DFT results

[r2SCAN with spin-orbit coupling] NbS2Cl2 (space group C2/m, no. 12), cell and ions relaxed in r2SCAN+rVV10: computed band-gap energy = 1.65 eV; vs measured: band gap 1.89 eV (single crystal, 298 K, indirect, optical absorption)
[HSEsol] NaCl-type sodium hydride: computed band-gap energy = 4.72 eV
[RPBE] α-calcium hydride: computed band-gap energy = 3.13 eV
[G₀W₀@r2SCAN] vacancy-ordered double perovskite rubidium hexabromostannate (space group Fm-3m, no. 225), cell and ions relaxed in r2SCAN+rVV10: computed band-gap energy = 3.55 eV
[HSE06 hybrid DFT] Pb2MnO4 (space group P-421c): computed band-gap energy = 2.43 eV
[vdW-DF3-opt2] half-Heusler GdPdBi: computed band-gap energy = 0.00 eV; vs measured: band gap 0.07 eV (polycrystal, thermal activation of resistivity above room temperature)
[BLYP] defect stannite HgIn2Te4: computed band-gap energy = 0.29 eV; vs measured: band gap 0.9 eV (defect stannite, single crystal, 300 K, direct, E perpendicular to c, electroreflectance)
[PBE0] HgSb4S8 (space group C2/c, no. 15), cell and ions relaxed in r2SCAN+rVV10: computed band-gap energy = 2.36 eV; vs measured: band gap 1.68 eV (powder, diffuse reflectance absorption edge)
[r2SCANh] α-zinc phosphide (space group P42/nmc, no. 137): computed band-gap energy = 1.21 eV; vs measured: band gap 1.5 eV (300 K, direct)
[optB88-vdW] sodium manganese trifluoride (space group Pnma, no. 62): computed band-gap energy = 2.34 eV
[B3LYP] Ba3InS4Cl (space group I4/mcm): computed band-gap energy = 4.27 eV
[HLE17] Tl2Hg3Te4 (space group C2/c), on the r2SCAN+rVV10 structure: computed band-gap energy = 0.98 eV; vs measured: optical gap 0.9 eV (at an unstated temperature)